| formula | symmetry | case | lab value | functional | remark | result |
|---|---|---|---|---|---|---|
| BiGaTeO6 | P312 | - | - | GGA-PBEsol | without LO-TO splitting | highest Γ-point phonon frequency 676 cm⁻¹ |
| Rh2FeSb | I4/mmm | - | Rh2FeSb (phase not stated): saturation moment per atom = 0.7 μB (77 K, in 7 kOe) | HSE | - | net magnetization 0.9 μB per atom |
| Mg2AlGaAs2O2 | Pc | - | - | DFT-LDA | - | mixing enthalpy with respect to Pca21 MgGaAsO and Pca21 MgAlAsO 0.734 meV per atom; reciprocal of the direction-averaged inverse hole effective mass 1.165 m_0 |
| ScGeS | P4/nmm | on the lattice of YGeS | - | GGA-PBEsol | - | ρλ along the c-axis 75.38 10⁻¹⁶ Ω m² |
| CaAg3Si | I4mm | - | - | r²SCAN | - | volume per atom 21 Å^3/atom |
| Fe2RuZn3 | P4/mmm | on the lattice of Fe2RuAl3 | - | GGA-PBEsol | without LO-TO splitting | highest Γ-point phonon frequency 280 cm⁻¹ |
| Sr3Ga2Se6 | I4/mmm | - | - | HSE | - | formation energy from the elements -1.4 eV/atom |
| Cr2WNi9 | P-3m1 | - | - | r²SCAN | - | crystallographic density Dx 10.02 g cm⁻³; mean nearest-neighbour distance 2.505 Å; cell length a 5.035 Å; length of lattice vector c 6.163 Å; average distance between Cr and its 12 nearest neighbours 2.519 Å; average distance between W and its 12 nearest neighbours 2.512 Å |
| BaSr3Sn2Te6 | Cm | - | - | GGA-PBEsol | - | electron effective mass 0.22 m_0 |
| ScIn2AlN4 | I-4 | - | - | AM05 | doubtful: it includes the strain energy of another functional's geometry | formation energy from the elements -0.8 eV/atom |
| 4H-SiC | P63mc | -1% biaxial strain in the (10-10) plane | - | GFN1-xTB (tight binding) | - | elastic strain energy 3.264 meV per atom; mean in-plane stress σ∥ (positive = tensile) -4.676 GPa |
| WRu2Ni | P4/mmm | - | - | r²SCAN | without LO-TO splitting | highest Γ-point phonon frequency 235 cm⁻¹ |
| Ga2Al3N5 | R3m | at 4 GPa | - | r²SCAN | - | min. optical phonon freq. at Γ (imag. as negative) 97.84 cm⁻¹; average lattice thermal conductivity at 300 K 146.3 W/mK; κL (⊥ c, 300 K) 177.5 W/mK; average lattice thermal conductivity of the isotopically pure crystal at 300 K 157.8 W/mK |
| MgCd3Te4 | P3m1 | - | - | HSE | - | min. optical phonon freq. at Γ (imag. as negative) 25.29 cm⁻¹ |
| B3AlP3As | Amm2 | - | - | GGA-PBEsol | - | volume per atom 14 Å^3/atom |
| BeZnSe2 | Pmc21 | - | - | M06 | - | calculated band gap 4.3 eV |
| BaHfBi2 | R-3m | - | - | GGA-PBEsol | - | ΘD (elastic) 167.4 K |
| NaLi2ScP2 | P-3m1 | - | - | mBEEF | - | reciprocal of the direction-averaged inverse hole effective mass 0.376 m_0 |
| ZnAlAsSe | R3m | -1.5% biaxial strain in the (0001) plane, other dimensions held | - | r²SCAN | - | elastic strain energy 5.882 meV per atom; mean in-plane stress σ∥ (positive = tensile) -2.784 GPa |
| Y4Co4InGa | C2/m | - | - | r²SCAN | - | average distance between Ga and its 4 nearest neighbours 2.561 Å; average distance between In and its 4 nearest neighbours 2.690 Å |
| tetragonal yttrium niobate | - | +0.8% biaxial strain in the (001) plane | unstrained YNbO4 (C2/c): volume = 12.36 Å³/atom (diffraction) | PET-OMAD-S (machine-learned potential) | - | volume per atom 12 Å^3/atom |
| Pt3Pd | Cmmm | on the lattice of Pt3Cu | - | AM05 | - | calculated band gap 0.0 eV |
| Sr4N2HI | R-3m | - | - | DFT-LDA | doubtful | reciprocal of the direction-averaged inverse hole effective mass 3.604 m_0 |
| NbOsP | F-43m | - | - | HSE12 | - | min. optical phonon freq. at Γ (imag. as negative) 246.9 cm⁻¹ |
| Sc2Ru4ZnGa | P4/mmm | - | - | optB88-vdW | doubtful: it includes the strain energy of another functional's geometry | formation energy from the elements -0.3 eV/atom |
| CdCu2Zn4 | I4/mmm | - | - | PET-OMAD-S (machine-learned potential) | - | B0 98 GPa |
| In3Ga2Sb5 | R3m | - | - | r²SCAN | - | min. optical phonon freq. at Γ (imag. as negative) 27.76 cm⁻¹; average lattice thermal conductivity at 300 K 11.84 W/mK; κL (⊥ c, 300 K) 12.57 W/mK; average lattice thermal conductivity of the isotopically pure crystal at 300 K 11.95 W/mK |
| Ta8Pd | I4/mmm | - | - | GGA-PBEsol | - | min. optical phonon freq. at Γ (imag. as negative) 90.85 cm⁻¹ |
| Ni3Pb | Pm-3m | on the lattice of Pt3Pb | - | r2SCAN+SOC | - | N(E) within ~0.2 eV of EF 0.686 states/eV per atom; largest single-site spin moment (m_max) 0.648 μ_B; maximum absolute site-resolved orbital moment m_orb 0.073 μ_B |
| Mg4IrPtAl2 | P-6m2 | - | - | vdW-DF-cx | - | N(E) within ~0.2 eV of EF 0.433 states/eV per atom |
| CaGa2S2Te2 | C2 | - | - | r2SCAN+D3(BJ)-ATM | without LO-TO splitting | highest Γ-point phonon frequency 358 cm⁻¹ |
| CdHf3N4 | Pm-3m | - | - | r²SCAN | - | B0 258 GPa |